1. hafnium silicate (HfSiO4) [F-43m, cubic]: DFT-PBEsol (remark: doubtful: it includes the strain energy of another functional's geometry) ΔH_f -2.98 eV/atom [measured: HfSiO4 (I41/amd): formation enthalpy = -2050 kJ/mol (powder, 298 K, drop solution calorimetry)]
2. Pd3PtSi4 [Amm2, orthorhombic]: DFT-r2SCAN (remark: doubtful: it includes the strain energy of another functional's geometry) ΔH_f -0.49 eV/atom
3. TaSiC2 [P3m1, trigonal]: DFT-PBE (remark: doubtful: it includes the strain energy of another functional's geometry) ΔH_f 0.00 eV/atom
4. CuSbPI [P3m1, trigonal]: PBE+D3(BJ) ΔH_f -0.05 eV/atom
5. GaCa2SbO6 [P4/mmm, tetragonal]: DFT-r2SCAN ΔH_f -2.37 eV/atom
6. Hf2CrGa3 [Pbcm]: DFT-PBE ΔH_f -0.33 eV/atom
7. TiKSSe [Pmm2, orthorhombic]: DFT-PBE ΔH_f -1.18 eV/atom
8. AlCuRu [I4mm, tetragonal]: DFT-PBEsol (remark: doubtful: it includes the strain energy of another functional's geometry) ΔH_f -0.15 eV/atom